Simulation summary

DFT (PBEsol) predicts that a two-dimensional crystal of NbCoTe2 (+1% biaxial strain in its plane) has a work function of 4.48 eV. DFT-LDA gives AuCuSn2 (space group R-3) (-1% biaxial strain in the (0001) plane) a density of states within about 0.4 eV of the Fermi level of 0.319 states/eV per atom, an energy relative to the unstrained cell of 2.101 meV/atom and a mean in-plane stress, positive in tension of -1.607 GPa. DFT (PBEsol) gives ReO3-type WO3 (+1.5% biaxial strain in the (001) plane, other dimensions held) (remark: without LO-TO splitting) a highest zone-center phonon of 561 cm-1. AM05 predicts that 2H-GaSb has a bulk modulus of 46 GPa. In the lab, GaSb (F-43m) shows a bulk modulus of 57 GPa. LAK gives InGa2AsSb2 (space group P3m1) (+1.5% shear strain between [0001] and [1-100]) a density of states within about 0.2 eV of the Fermi level of 0.044 states/eV per atom. DFT (PBEsol) predicts that Sn9Si3O16 (space group C222) (+3% biaxial strain in the (001) plane) has an energy relative to the unstrained cell of 13.17 meV/atom and a mean in-plane stress, positive in tension of 4.573 GPa. rSCAN predicts that TaTi2N3 (space group R32) has a volume of 10.1 Å³/atom. revTPSS gives AlVC2 (space group P3m1) (+2% biaxial strain in the (0001) plane) a density of states within about 0.2 eV of the Fermi level of 0.281 states/eV per atom.